DFT results

DFT-PBEsol run on Ga₆PAs₂Sb₃ (space group Pm, No. 6) finished: E_form = -0.18 eV atom⁻¹
WC run on Hf₆AlSiC₄ (space group P6̄m2, No. 187) finished: E_form = -0.94 eV atom⁻¹
DFT-r2SCAN run on InLiO (space group P4/mmm, No. 123) (remark: doubtful: it includes the strain energy of another functional's geometry) finished: E_form = -1.26 eV atom⁻¹
DFT-PBEsol run on SnAs₂Te₄ (space group I4̄m2, No. 119) finished: E_form = 0.04 eV atom⁻¹
DFT (LDA) run on HfSi₅C₃Ge₃ (space group P3m1, No. 156) (remark: doubtful: it includes the strain energy of another functional's geometry) finished: E_form = 0.07 eV atom⁻¹
DFT-PBEsol run on GeSi₃O₈ (space group C2, No. 5) finished: E_form = -2.58 eV atom⁻¹
DFT-PBEsol run on NaNbO₂S (space group P4/mmm, No. 123) finished: E_form = -1.98 eV atom⁻¹
DFT-PBE run on Pd₂Au₃In₂Ge₃ (space group P2/m, No. 10) (remark: doubtful: it includes the strain energy of another functional's geometry) finished: E_form = -0.08 eV atom⁻¹
DFT-PBEsol run on CaGa₂ZrO₆ (space group R32, No. 155) finished: E_form = -2.54 eV atom⁻¹
PET-OMat-S (machine-learned potential) run on RuCo2NiSi8 (space group R3m) finished: E_form = -0.39 eV atom⁻¹
MS2 run on β-Si3N4 (space group P63/m), started as P63/m (remark: doubtful: it includes the strain energy of another functional's geometry) finished: E_form = -1.07 eV atom⁻¹; vs experiment: formation enthalpy -828 kJ/mol (powder, 298.15 K, fluorine combustion calorimetry)
DFT-PBE run on Zr4Ni2In5 (space group P2/m) finished: E_form = -0.38 eV atom⁻¹